DFT results

When InAlS3 [R3c] is calculated with DFT (PBE), the lattice constant a is 6.365 Å and the lattice constant c is 17.03 Å. We ran DFT (PBEsol) on EuCo₂As₂ [I4/mmm, tetragonal] and found that its net magnetization is 1.64 μ_B/atom. When it is measured, the saturation moment per atom is 1.408 μB (body-centered tetragonal ThCr2Si2 type, 2 K, high-field magnetization). We ran DFT (PBEsol) on MnFeCo2 [Imm2] and found that its mean carrier speed at the Fermi energy is 3.077 10⁵ m/s, its near-E_F spin polarization is 7.42 % and its largest local magnetic moment (spin contribution) is 2.728 μB. When neutral antisite scandium on the indium sublattice (Sc_{In}) in YScInN₃ [P3m1, trigonal] (24-atom supercell, referenced to the pure elements) is calculated with DFT-LDA (remark: doubtful: it includes the strain energy of another functional's geometry), the ΔE_f is -4.11 eV. When the (100) surface of HfTiSi2 [Pmn21] (9.2 Å film) is calculated with r2SCAN meta-GGA (remark: doubtful: it includes the strain energy of another functional's geometry), the surface energy γ is 1.98 J/m². When the (110) face of NiCuAl₂ [P4/mmm, tetragonal] (d_slab = 4.1 Å) is calculated with DFT (PBE) (remark: doubtful: it includes the strain energy of another functional's geometry), the surface energy γ is 1.25 J/m². When the (101̄0) face of LiBaBi [P6̄2m, hexagonal] (d_slab = 7.3 Å) is calculated with DFT (PBE), the surface energy γ is 0.54 J/m². We ran DFT (PBE) on the (112̄0) face of Cu₃Zn [R3̄m, rhombohedral] (d_slab = 3.8 Å) (remark: doubtful: it includes the strain energy of another functional's geometry) and found that its surface energy γ is 1.34 J/m². When Ga₂AlPAs₂ [C2, monoclinic] is calculated with DFT (PBEsol), the lattice constant a is 5.595 Å, the b-axis lattice constant is 16.77 Å, the lattice constant c is 5.594 Å, the ρ is 4.394 g/cm³, the average nearest-neighbour interatomic distance is 2.396 Å and the β (conventional cell) is 90.00 deg. We ran DFT (PBEsol) on GaVC₂ [Cm, monoclinic] and found that its lattice constant a is 25.95 Å, its b-axis lattice constant is 3.278 Å, its lattice constant c is 5.571 Å and its β (conventional cell) is 93.69 deg. We ran DFT (PBE) on HfZr₂Ta₃N₆ [P6̄2m, hexagonal] and found that its ρ is 12.10 g/cm³, its average nearest-neighbour interatomic distance is 2.228 Å, its lattice constant a is 5.299 Å, its lattice constant c is 5.578 Å, its average distance from Zr to its 6 nearest neighbors is 2.297 Å and its average distance from Hf to its 6 nearest neighbors is 2.279 Å. When nitrogen replacing carbon (N_{C}) in Zr₂CS MAX phase [P6₃/mmc, hexagonal] (sublattice concentration 1/8) is calculated with MACE-MPA-0 (machine-learned potential), the energy of substitution is -1.24 eV. We ran PBE0@PBE on a sheet of beta-InSe [P63/mmc] (1 layer) and found that its theoretical VBM–CBM gap is 3.01 eV. Experimentally, bulk InSe (P63/mmc) has a band gap of 1.34 eV (12 K, photoluminescence). We ran DFT-LDA on a (001) slab of Co (thickness t ≈ 10 Å) and found that its net magnetization is 1.71 μ_B/atom. We ran PET-OMat-S (machine-learned potential) on Sb substituting for Cu in GeCu2O4 [Fddd] (1 in 8) and found that its energy of substitution is -0.24 eV. We ran DFT-LDA on a 2D sheet of Al₂GaSe₂S and found that its EA is 3.89 eV.